DFT results

r2SCAN+rVV10 predicts that monoclinic TlPdAuCl6 in Cm has a volume of 28.2 Å³/atom.
r²SCAN predicts that Sr3PdPt6B2 in R-3m has a volume of 17.5 Å³/atom.
r²SCAN predicts that tetragonal TaCrPt14 in P4/mmm has a volume of 15.3 Å³/atom.
r2SCAN+rVV10 gives triclinic C18H5F5 in P-1 a volume of 11.6 Å³/atom.
r²SCAN gives Li2PdH5 in Cmcm a volume of 9.1 Å³/atom.
r²SCAN gives orthorhombic Mg5Rh2Ag in Pbam a volume of 16.8 Å³/atom.
r2SCAN+U gives triclinic Mn5V(PO4)6 in P1 a volume of 12.1 Å³/atom.
r²SCAN gives cubic V4Al41 in F-43m a volume of 16.4 Å³/atom.
r²SCAN gives monoclinic FeAs4 in C2/m a volume of 18.1 Å³/atom.
r²SCAN gives rhombohedral La2Ni5Zn2 in R-3m a volume of 15.6 Å³/atom.
r²SCAN predicts that Cs2TlGdF6 in Fm-3m has a volume of 23.0 Å³/atom.
r²SCAN gives hexagonal Cs2W3O9(TeO3) in P63 a volume of 16.3 Å³/atom. In the lab, it shows a volume of 16.03 Å³/atom (296 K, diffraction).